Calculated properties

| Crystal | Space group | Case | Functional | Result | measured |
|---|---|---|---|---|---|
| RbCd(NO2)3 | R3 | - | HSE06 | calculated least direct gap 4.13 eV; calculated band gap with spin-orbit coupling 4.12 eV | - |
| chalcopyrite ZnSiP2 | I-42d, tetragonal | no spin | HSEsol | calculated least direct gap 1.87 eV; density 3.45 g/cm³ | ZnSiP2 (I-42d): density = 3.39 g/cm³ (X-ray); ZnSiP2 (chalcopyrite, I-42d): smallest direct gap = 2.98 eV (A transition, pseudodirect material) |
| orthorhombic Ta2Pt3S8 | Pbam, orthorhombic | - | HSE06 | calculated least direct gap 1.31 eV; calculated band gap with spin-orbit coupling 1.06 eV | - |
| tetragonal Ag2CdO4 | I41/amd, tetragonal | - | HSE06 | calculated least direct gap 2.27 eV | - |
| calcite-type VBO3 | R-3c | - | HSE06 | calculated least direct gap 2.90 eV; density 4.08 g/cm³; energy above competing phases -32 meV/atom | - |
| Sr2MnTeO6 | P21/c | - | HSE06 | calculated least direct gap 2.32 eV | - |
| stannite-type Cu2CdSiTe4 | - | - | HSE06 | calculated least direct gap 1.32 eV; density 5.72 g/cm³; energy above competing phases -12 meV/atom | density = 5.8811 g/cm³ (tetragonal, calculated from X-ray cell) |
| orthorhombic Lu3SbO7 | Cmcm, orthorhombic | - | r²SCANh | calculated least direct gap 4.79 eV; calculated band gap with spin-orbit coupling 4.49 eV; density 9.12 g/cm³; energy above competing phases -30 meV/atom | - |
| CdMnCr4S8 | F-43m | - | HSE06 | calculated least direct gap 2.05 eV | - |
| Li2ZnSnS4 | Pc | - | HSE06 | calculated least direct gap 3.38 eV | band gap = 2.87 eV (powder, diffuse reflectance) |
| MgTe | F-43m | - | HSE06 | calculated least direct gap 3.27 eV; density 3.73 g/cm³; energy above competing phases -505 meV/atom | band gap = 3.4 eV (zincblende, direct, low temperature); MgTe (wurtzite, P63mc): density = 3.85 g/cm³ |
| Zn2SiTe4 | I-42m | - | HSE06 | calculated least direct gap 2.45 eV; calculated band gap with spin-orbit coupling 1.89 eV; density 5.14 g/cm³; energy above competing phases 21 meV/atom | - |
| monoclinic Ag2MgSiS4 | Pc, monoclinic | - | HSE06 | calculated least direct gap 3.25 eV; calculated band gap with spin-orbit coupling 3.13 eV | - |
| tetragonal ordered Hg0.5Cd0.5Se | P-4m2, tetragonal | - | HSE06 | calculated least direct gap 0.64 eV; calculated band gap with spin-orbit coupling 0.52 eV | - |
| tetragonal AgIn3As2Te2 | P-4m2, tetragonal | - | HSE06 | calculated least direct gap 0.38 eV; density 5.71 g/cm³; energy above competing phases 12 meV/atom | - |
| orthorhombic Cs2S3 | Cmc21, orthorhombic | - | HSE06 | calculated least direct gap 2.47 eV; calculated band gap with spin-orbit coupling 2.42 eV | - |